{"formula": "Cr2NbO6", "sg": "P312", "xc": "GGA-PBE", "volume [Å³/atom]": 10.3}
{"formula": "NaFeC2", "sg": "Amm2", "xc": "r²SCAN", "volume [Å³/atom]": 13.0}
{"formula": "Lu2PtSn", "sg": "Fm-3m", "xc": "GGA-PBE", "volume [Å³/atom]": 22.8}
{"formula": "Mn3Al2Si4", "sg": "C222", "xc": "r²SCAN", "volume [Å³/atom]": 11.9}
{"formula": "Ba2CeNbO6", "sg": "C2/m", "xc": "r2SCAN+U", "volume [Å³/atom]": 16.0}
{"formula": "VRh3Ir4", "sg": "P4/mmm", "xc": "r²SCAN", "volume [Å³/atom]": 13.8}
{"formula": "Na4WO5", "sg": "P4/n", "xc": "GGA-PBE", "volume [Å³/atom]": 13.3}
{"formula": "pyrite FeS2", "sg": "Pa-3", "measured": "volume = 13.25 Å³/atom (295 K, diffraction)", "xc": "r²SCAN", "volume [Å³/atom]": 13.1}
{"formula": "LiRhO2", "sg": "Cmc21", "case": "no spin", "xc": "r2SCAN+U+rVV10", "volume [Å³/atom]": 9.5}
{"formula": "Mo3Se3S", "sg": "R-3", "xc": "r2SCAN+rVV10", "volume [Å³/atom]": 21.0}
{"formula": "Li3ReO5", "sg": "P-1", "xc": "GGA-PBE", "volume [Å³/atom]": 10.3}
{"formula": "Na3Cr5O8", "sg": "R-3m", "xc": "r2SCAN+U", "volume [Å³/atom]": 10.5}
{"formula": "La2NiVO6", "sg": "P21/c", "xc": "r2SCAN+U", "volume [Å³/atom]": 11.9}
{"formula": "BaAu2Ge2", "sg": "P4/nmm", "xc": "r²SCAN", "volume [Å³/atom]": 22.8}
{"formula": "FrIF", "sg": "P21/c", "xc": "r2SCAN+rVV10", "volume [Å³/atom]": 34.4}
{"formula": "La3Ir9Pb2B4", "sg": "C2/m", "case": "no spin", "xc": "r²SCAN", "volume [Å³/atom]": 16.5}
{"formula": "CaTi2Ga4", "sg": "I4/mmm", "xc": "r²SCAN", "volume [Å³/atom]": 17.9}
{"formula": "Cu2FeS2Cl", "sg": "I-4m2", "xc": "r²SCAN", "volume [Å³/atom]": 18.6}
{"formula": "Y2Co3P4", "sg": "P-4m2", "xc": "r²SCAN", "volume [Å³/atom]": 14.9}
{"formula": "Au4Br3Cl", "sg": "Cmm2", "xc": "r2SCAN+D4", "volume [Å³/atom]": 27.2}
{"formula": "La2O2Cl", "sg": "P4/nmm", "xc": "r2SCAN+rVV10", "volume [Å³/atom]": 22.2}
{"formula": "NiIr5P", "sg": "P4/mmm", "xc": "r²SCAN", "volume [Å³/atom]": 14.0}
{"formula": "V3Mn4Sb", "sg": "Im-3m", "xc": "r²SCAN", "volume [Å³/atom]": 15.0}
{"formula": "Cs4Al6O11", "sg": "R-3m", "xc": "r²SCAN", "volume [Å³/atom]": 17.6}
{"formula": "Ge", "sg": "P43212", "measured": "volume = 20.45 Å³/atom (diffraction)", "xc": "GGA-PBE", "volume [Å³/atom]": 21.5}
{"formula": "Sr3Rh2O7", "sg": "I4/mmm", "xc": "r²SCAN", "volume [Å³/atom]": 13.1}
{"formula": "Na2CaSe2", "sg": "P-3m1", "xc": "r2SCAN+rVV10", "volume [Å³/atom]": 25.3}
{"formula": "CaFe4Al8", "sg": "I4/mmm", "xc": "r²SCAN", "volume [Å³/atom]": 14.8}
{"formula": "HgAl2CrCl8", "sg": "P-4", "xc": "r2SCAN+U", "volume [Å³/atom]": 29.4}
{"formula": "Ba2NdAlO5", "sg": "P21", "xc": "HSE", "volume [Å³/atom]": 16.9}
{"formula": "NaFe2OCl5", "sg": "P1", "xc": "r2SCAN+U", "volume [Å³/atom]": 24.4}
{"formula": "β-KFeSiO4", "xc": "r2SCAN+U+rVV10", "volume [Å³/atom]": 15.1}